Simulation summary

Task: estimate the PBEsol result for wurtzite GaP (-0.8% uniaxial strain along [11-20]).
Answer: volume 20.0 Å³ per atom
Measurements on unstrained GaP (F-43m) find a volume of 20.24 Å³/atom (diffraction).

Q: What does rev-vdW-DF2 give for AuGa (space group P21/m)?
A: The volume is 18.0 Å³ per atom.
Experimentally, AuGa (Pnma) has a volume of 17.14 Å³/atom (diffraction).

Task: estimate the PBEsol result for Mg₄Se₅Zn (space group R3m) (at 6 GPa).
Answer: lowest optical phonon at the zone centre (negative if imaginary) 22.41 cm⁻¹, mean electronic relative permittivity 5.234, long-wavelength refractive index (mean over directions) 2.288 and birefringence (extraordinary less ordinary index) -0.035

Q: What does LDA give for AgCuSc (space group I4mm)?
A: The volume is 15.7 Å³ per atom.

Q: What does MACE-MPA-0 (machine-learned potential) give for GeSi₇Sn₂ (space group R3m)?
A: The volume is 23.5 Å³ per atom.

Task: estimate the r2SCAN result for HfMn₃Ti₂V₆ (space group Immm).
Answer: density 7.574 g/cm³, mean distance to the nearest neighbour 2.501 Å, lattice constant a 4.207 Å, lattice constant b 8.710 Å, lattice constant c 8.912 Å and mean distance from Ti to its 14 nearest neighbours 2.769 Å

Task: estimate the PBEsol result for CaLaPdAu (space group Amm2).
Answer: bulk modulus 65 GPa

Q: What does PBEsol give for AlAs₅Ga₄InP (space group Pmm2)?
A: The formation energy is -0.32 eV per atom.

Task: estimate the HSE06 result for ZrNb3C4 (space group Pmmm) (remark: without LO-TO splitting).
Answer: highest zone-center phonon frequency 667 cm⁻¹

Q: What does SevenNet-0 (machine-learned potential) give for HfK₂O₆Te (space group Fm3̄m)?
A: The volume is 13.2 Å³ per atom.

Task: estimate the LDA result for LaO₆PZr (space group P312).
Answer: mean electron effective mass 0.68 electron masses

Q: What does r2SCAN give for BaF₆Ti (space group R3̄m) (remark: without LO-TO splitting)?
A: The highest zone-center phonon frequency is 618 cm⁻¹.

Q: What does HSE06 give for Br₂NiSe₆ (space group P1̄)?
A: The calculated band gap is 1.78 eV.

Q: What does PET-MAD-S 1.6 (machine-learned potential) give for Cd4SSe3 (space group P-4m2)?
A: The formation energy is -0.78 eV per atom.

Q: What does PBEsol give for Al₂LaZn₃ (space group P6/mmm)?
A: The density of states within about 0.2 eV of the Fermi level is 0.501 states/eV per atom, the shear modulus (Hill average) is 47.35 GPa, the Young's modulus (Hill average) is 117.9 GPa, the elastic constant C11 is 127.6 GPa, the elastic constant C12 is 45.71 GPa and the elastic constant C13 is 46.92 GPa.

Q: What does optB88-vdW give for Cd₃MgSeTe₃ (space group Pm)?
A: The hole mass (harmonic mean over directions) is 0.245 m_e.